DFT results

Au1 S4 Sn2 Y1 (space group P2/m) by GGA-PBEsol => volume 22.1 Å3/atom
Au3 Mo4 O12 (space group Im-3) by r2SCAN meta-GGA => volume 11.9 Å3/atom
In6GaBi (space group P4/mmm), +3% biaxial strain in the (100) plane by MACE-MPA-0 (machine-learned potential) => volume 27.1 Å3/atom
Al1 Sb1 Sn1 (space group P-3m1) by MACE-MPA-0 (machine-learned potential) => volume 32.5 Å3/atom
L12 FePd3, spins alternating (111) planes by r2SCAN meta-GGA => volume 14.5 Å3/atom
Al1 B1 Mn1 (space group C2/m) by HSE06 hybrid DFT => volume 10.1 Å3/atom
RuB (space group P-6m2), -0.8% uniaxial strain along [11-20] by PET-OMAD-S (machine-learned potential) => volume 9.9 Å3/atom
Co1 Ni3 Si4 (space group Pmc21) by GGA-PBEsol => volume 11.7 Å3/atom
Sr2PdO3 (space group Immm) by r2SCAN meta-GGA => volume 15.2 Å3/atom [experimental value: volume = 15.05 Å³/atom (diffraction)]
Cu1 F2 Li1 Pb2 S2 (space group P-4m2), -1.2% biaxial strain in the (001) plane by GGA-PBEsol => volume 16.6 Å3/atom
Mn1 O8 Rh2 S1 (space group P2/m) by GGA-PBEsol (remark: doubtful) => volume 9.3 Å3/atom
Ir1 La2 O5 (space group I4/m), at 5 GPa by GGA-PBEsol => volume 13.9 Å3/atom
As1 B1 In3 P3 (space group P3m1) by GFN1-xTB (tight binding) => volume 23.2 Å3/atom
Ga3 Ir3 Nb1 Ta2 (space group Amm2), Amm2 order with 0% unlike pairs by GGA-PBEsol => volume 15.2 Å3/atom
N1 S4 Sr1 (space group P-1) by GGA-PBEsol => volume 20.3 Å3/atom
Al2 In1 Pt1 Si2 Sr3 (space group Amm2) by GGA-PBEsol => volume 22.5 Å3/atom
stannite Cu2CdGeSe4 (space group I-42m), -4.5% biaxial strain in the (100) plane by GGA-PBEsol => volume 21.9 Å3/atom
As2S3 (space group P-1) by rev-vdW-DF2 => volume 24.3 Å3/atom [experimental value: volume = 24.42 Å³/atom (diffraction)]
Ni4 Sc1 Zn1 (space group F-43m) by GGA-PBEsol => volume 12.3 Å3/atom
Bi1 Na1 O6 Ti2 (space group R3), -1.2% biaxial strain in the (0001) plane by PET-OMAD-S (machine-learned potential) => volume 11.4 Å3/atom
Bi1 Li3 Se4 (space group I-42m) by GGA-PBEsol => volume 25.6 Å3/atom
Cu1 Mn1 O2 (space group P-1) by HSE06 hybrid DFT => volume 11.7 Å3/atom [experimental value: Cu1 Mn1 O2 (C2/m): volume = 11.38 Å³/atom (diffraction)]
C2H3AuClN (space group P21/m) by rev-vdW-DF2 => volume 14.0 Å3/atom
Co2 Cu1 V1 Zr2 (space group P1) by r2SCAN meta-GGA => volume 14.5 Å3/atom
C5H8Te3 (space group C2/c), at 6 GPa by PET-MAD-S 1.6+D3(BJ) (machine-learned potential) => volume 11.1 Å3/atom
Ag3 Ba3 Ca1 Pd3 Sr2 (space group C2), -1% biaxial strain in the (100) plane by MACE-MPA-0 (machine-learned potential) => volume 31.0 Å3/atom
Co5Al7 (space group Amm2) by MACE-MPA-0 (machine-learned potential) => volume 12.8 Å3/atom
Mo1 S3 Sr1 (space group Pm-3m), at 4.5 GPa by HSE06 hybrid DFT => volume 20.3 Å3/atom
TaSe2 (space group R3m), at 6 GPa by rVV10 => volume 20.7 Å3/atom [experimental value: TaSe2 (P63/mmc) at ambient pressure: volume = 21.75 Å³/atom (diffraction)]
Al8 Fe4 Hf1 (space group I4/mmm), at 10 GPa by GGA-PBEsol => volume 12.9 Å3/atom
Co1 Fe1 Mn14 (space group P4/mmm) by GGA-PBEsol => volume 10.3 Å3/atom
Ba1 Cu2 Pt3 (space group P6/mmm), -2.4% uniaxial strain along [0001] by GGA-PBEsol => volume 17.4 Å3/atom